DFT results

When GaScO3 (space group R-3, No. 148) is calculated with GLLB-SC, the theoretical minimum direct band gap is 7.027 eV. We ran LDA on MnPS3 (space group C2/m, No. 12) ((001) in-plane biaxial strain of +2%, no out-of-plane cell relaxation) and found that its largest on-site spin moment is 3.903 μ_B, its energy relative to the unstrained structure is 5.958 meV/atom and its mean biaxial stress (tension positive) is 2.833 GPa. In experiments on unstrained MnPS3 (monoclinic layered, antiferromagnetic, C2/m), the ordered moment is 4.43 μB (for Mn, neutron powder diffraction). When Zn2HgBeTe4 (space group Pm, No. 6) is calculated with MACE-MPA-0 (machine-learned potential), the heat of formation is -0.35 eV atom⁻¹. We ran MACE-MPA-0 (machine-learned potential) on VTi3O8 (space group Cm, No. 8) ((001) in-plane biaxial strain of -1.5%, no out-of-plane cell relaxation) and found that its energy relative to the unstrained structure is 6.558 meV/atom and its mean biaxial stress (tension positive) is -5.911 GPa. When VTaTiSi6 (space group P2, No. 3) is calculated with PET-OMat-S (machine-learned potential), the heat of formation is -0.49 eV atom⁻¹. We ran PBEsol on TiSnPb2O6 (space group P4/mmm, No. 123) (remark: doubtful) and found that its effective mass of electrons is 0.70 m0. When a 2D sheet of GaIn4AlTe3Se3 (strained +1.5% along both in-plane axes) is calculated with HSE06@PBE, the theoretical minimum direct band gap is 1.971 eV. We ran MACE-MPA-0 (machine-learned potential) on VTiTa2C4 (space group P2/m, No. 10) and found that its incompressibility is 320 GPa. When AgW6 (space group Fmmm, No. 69) is calculated with PBEsol, the lattice parameter along the a axis is 3.155 Å, the b-axis length is 4.436 Å, the lattice parameter c is 31.71 Å, the volumetric mass density is 18.12 g/cm^3, the average nearest-neighbor distance ⟨dNN⟩ is 2.713 Å and the shortest Ag nearest-neighbour distance is 2.722 Å. We ran PBEsol on ZrHfO4 (space group P-4m2, No. 115) ((001) plane strained biaxially by -1.6%) and found that its total (electronic + ionic) dielectric constant is 38.5. In experiments on Hf0.5Zr0.5O2 (alloy, Pca21), the static permittivity is 33.66 (at 100 kHz, 12 nm ALD ferroelectric film between TiN electrodes, annealed at 500 °C, from butterfly-shaped voltage sweep, capacitance-voltage). We ran MACE-MPA-0 (machine-learned potential) on AlIn5Pd3 (space group P3m1, No. 156) and found that its modulus of rigidity (Hill average) is 21.19 GPa, its E_Hill is 57.88 GPa, its elastic stiffness coefficient c11 is 104.2 GPa, its elastic stiffness coefficient c12 is 58.44 GPa, its elastic stiffness coefficient c13 is 54.06 GPa and its elastic stiffness coefficient c33 is 104.6 GPa. We ran PET-OMat-S (machine-learned potential) on Al3GaS6 (space group R3, No. 146) and found that its modulus of rigidity (Hill average) is 44.09 GPa, its E_Hill is 114.1 GPa, its elastic stiffness coefficient c11 is 162.9 GPa, its elastic stiffness coefficient c12 is 66.07 GPa, its elastic stiffness coefficient c13 is 52.48 GPa and its elastic stiffness coefficient c33 is 162.5 GPa. We ran HSEsol on zircon VLuO4 (uniaxial [001] strain of +3%) and found that its theoretical energy band gap is 4.25 eV. Measurements on unstrained VLuO4 (I41/amd) find a band gap of 3.8 eV (single crystal). When TaTiGaO6 (space group P4_2nm, No. 102) is calculated with PBE, the effective mass of electrons is 1.03 m0. When a 2D sheet of GeIn2Te4 (strained +1.5% along both in-plane axes) is calculated with r2SCAN, the workfunction is 5.36 eV. We ran PET-MAD-S 1.6 (machine-learned potential) on AlGaAs2 (space group P3m1, No. 156) and found that its elastic stiffness coefficient c44 is 32.46 GPa, its Voigt-Reuss-Hill Poisson ratio ν_VRH is 0.252, its empirically estimated Vickers hardness is 6.051 GPa, its longitudinal sound velocity vl (polycrystalline) is 5.197 km/s, its S-wave velocity of the polycrystalline material is 2.994 km/s and its Debye temperature from elastic constants is 348.6 K.